Calculated properties

compound  space group  case  functional  remark  result  measured
B8 magnesium telluride  -  (11-20) plane strained biaxially by -3%  HISS+SOC  -  calculated smallest direct gap 2.922 eV  unstrained MgTe (F-43m): band gap 3.6 eV
Na<sub>2</sub>LiRhH<sub>6</sub>  #164  -  PET-MAD-S 1.6 (machine-learned potential)  -  mean atomic volume 11.5 Å3/atom  -
CoNi3Cu2  P2/m  -  r2SCAN meta-GGA  -  magnetic moment per atom 0.61 μB/atom  -
Sr5MgS6  C2/m  +1.2% uniaxial strain along [010]  HSE06 hybrid DFT  -  lattice parameter a 7.224 Å; b lattice parameter 12.71 Å; lattice parameter c 7.214 Å; crystal density 3.486 g/cm3; average nearest-neighbor distance 2.867 Å; shortest Mg–X distance (X in the first shell) 2.769 Å  -
Ba4Zn2SbAsBi2  Cm  -  DFT (PBEsol)  -  mean atomic volume 35.4 Å3/atom  -
Pt<sub>3</sub>Si<sub>2</sub>  #63  -  WC  doubtful: it includes the strain energy of another functional's geometry  E<sub>form</sub> -0.68 eV per atom  -
tantalum pentoxide (Ta<sub>2</sub>O<sub>5</sub>)  #55  -  r2SCAN meta-GGA  -  lowest zone-centre optic mode frequency (negative when imaginary) 45.94 1/cm; Tr(κ<sub>L</sub>)/3 at room temperature 3.307 W/(m K); isotropic average of the lattice thermal conductivity tensor at room temperature in the absence of isotopic disorder 3.309 W/(m K)  Ta2O5 (phase not stated): thermal conductivity 0.12 W/(m K) (cross-plane, 0.5-2.0 um sputtered film on silicon)
1T-HfS2  P-3m1  +0.75% biaxial strain in the (0001) plane  G0W0+BSE  -  binding energy of the lowest zero-momentum exciton 0.280 eV; energy of the lowest optically active exciton 2.780 eV; index of refraction at 589 nm (excitons included) 3.162  unstrained HfS2 (P-3m1): refractive index 2.49
MgYAlGe<sub>2</sub>  #156  -  DFT (PBEsol)  -  lowest zone-centre optic mode frequency (negative when imaginary) 115.0 1/cm  -
NaInSnF<sub>6</sub>  #149  (0001) plane strained biaxially by -0.5%  SevenNet-0 (machine-learned potential)  -  lowest zone-centre optic mode frequency (negative when imaginary) 42.91 1/cm  -
D022 NbAl3  I4/mmm  -  DFT-LDA  -  lowest zone-centre optic mode frequency (negative when imaginary) 174.2 1/cm  -
TeAsCl  P63mc  +2.4% uniaxial strain along [1-100]  r2SCAN+D3(BJ)  -  lowest zone-centre optic mode frequency (negative when imaginary) 24.27 1/cm  -
LaGa<sub>2</sub>Al<sub>4</sub>  #65  -  HSE06 hybrid DFT  without LO-TO splitting  highest optical phonon frequency at Γ 295 1/cm  -
GaAl<sub>2</sub>As<sub>2</sub>Sb  #44  -  BEEF-vdW  -  E<sub>form</sub> -0.33 eV per atom  -
Ce<sub>3</sub>GaN  #221  -  DFT (PBEsol)  -  mean atomic volume 21.6 Å3/atom  -
La<sub>2</sub>PtGa  #123  -  DFT (PBEsol)  -  E<sub>form</sub> -0.76 eV per atom  -
MoPdNi<sub>2</sub>Ge<sub>2</sub>  #99  -  r2SCAN meta-GGA  -  electronic density of states near the Fermi level (within about 0.2 eV) 0.810 states/eV per atom  -
Mg<sub>2</sub>Sb<sub>2</sub>SeS<sub>3</sub>I<sub>2</sub>  #8  -  r2SCAN meta-GGA  -  total (electronic + ionic) dielectric constant 24.8  -
Bi<sub>2</sub>Sc<sub>2</sub>STe<sub>5</sub>  #160  -  HSE06 hybrid DFT  -  calculated E<sub>gap</sub> 1.08 eV  -
Sr<sub>2</sub>YAlAg<sub>2</sub>Se<sub>6</sub>  #8  -  r2SCAN meta-GGA  -  incompressibility 56 GPa  -
MgCN2  R-3m  +1% uniaxial strain along [0001]  DFT-LDA  -  calculated smallest direct gap 4.547 eV  -
Li2CdGeSe2Te2  Fmm2  -  EV93  doubtful  harmonic mean of the directional hole effective masses 0.804 m_0  -
Sc<sub>2</sub>S  #129  (100) plane strained biaxially by +0.75%  HSE06 hybrid DFT  -  mean atomic volume 20.5 Å3/atom  -
Ba<sub>2</sub>CaSrTaNbO<sub>9</sub>  #156  -  MACE-MPA-0 (machine-learned potential)  -  mean atomic volume 16.0 Å3/atom  -
MgRuAs  #189  -  PBEsol+DMFT  -  largest lasting magnetic moment of any d shell in the paramagnetic regime 0.093 μ_B; largest unscreened (instantaneous) d-shell local moment 1.408 μ_B; quasiparticle mass enhancement 1/Z 1.145  -
Ga<sub>2</sub>S<sub>2</sub>Te  #109  under uniaxial strain of -3% in the [100] direction  r2SCAN meta-GGA  -  lowest zone-centre optic mode frequency (negative when imaginary) 54.83 1/cm; mean clamped-ion dielectric constant 5.932; directionally averaged long-wavelength refractive index 2.436  -
Ga<sub>3</sub>AlAsSb<sub>3</sub>  #25  -  PET-OMat-S (machine-learned potential)  without LO-TO splitting  highest optical phonon frequency at Γ 317 1/cm  -
ordered AlAs<sub>0.2</sub>Sb<sub>0.8</sub>  #119  -  PET-MAD-S 1.6 (machine-learned potential)  without LO-TO splitting  highest optical phonon frequency at Γ 347 1/cm  -
orthorhombic Hg₃SSeTe  Imm2, #44  -  r2SCAN0  -  calculated smallest direct gap 0.516 eV  -
CoTe<sub>5</sub>  #10  under an applied pressure of 2 GPa  DFT (PBEsol)  -  maximum first-shell bond length around tellurium 3.135 Å; volume change -3.695 %  -
Au<sub>4</sub>O<sub>3</sub>  #141  -  r2SCAN+D3(BJ)-ATM  -  E<sub>form</sub> 0.07 eV per atom  -
MnFeAgAl<sub>3</sub>  #139  -  PET-OMat-S (machine-learned potential)  -  shear modulus (VRH average) 49.86 GPa; polycrystalline Young's modulus (Hill) 130.9 GPa; frequency of the highest optical mode at Γ in the computed cell 364.3 1/cm; enthalpy of mixing ΔH<sub>mix</sub> from the P4/mmm end members Fe<sub>2</sub>AgAl<sub>3</sub> and Mn<sub>2</sub>AgAl<sub>3</sub> 22.00 meV atom⁻¹; ν (Hill average) 0.312; longitudinal wave velocity of the polycrystalline aggregate 5.528 km/s  -